We ran PBEsol on cristobalite-type BPO4 (space group I-4) (remark: doubtful) and found that its directionally averaged hole effective mass (harmonic mean) is 3.679 m₀.

We ran PBE+D3(BJ) on cubic K$_2$S (space group Fm$\bar{3}$m) (remark: doubtful) and found that its directionally averaged hole effective mass (harmonic mean) is 3.146 m₀.

We ran PBE+D3 on rhombohedral B$_2$PSb (space group R3m) and found that its directionally averaged hole effective mass (harmonic mean) is 0.256 m₀.

When alpha-NaFeO2-type KBiS$_2$ is calculated with GLLB-SC (remark: doubtful), the directionally averaged hole effective mass (harmonic mean) is 1.774 m₀.

When Na2O (space group Fm-3m) is calculated with PW91 (remark: doubtful), the directionally averaged hole effective mass (harmonic mean) is 1.220 m₀.

We ran GLLB-SC on trigonal GaAl$_2$P$_2$As (space group P3m1) (biaxial ε$_∥$ = +3%, (0001) plane) and found that its directionally averaged hole effective mass (harmonic mean) is 0.306 m₀.

We ran PBE on zinc-blende CdTe (space group F-43m) (-1.5% biaxial strain in the (110) plane) and found that its directionally averaged hole effective mass (harmonic mean) is 0.173 m₀. Experimentally, unstrained CdTe (F-43m) has a hole mass of 0.72 mₑ (of the heavy hole).

We ran GLLB-SC on rock-salt SrTe (space group Fm-3m) (+1.6% biaxial strain in the (001) plane) and found that its directionally averaged hole effective mass (harmonic mean) is 0.423 m₀.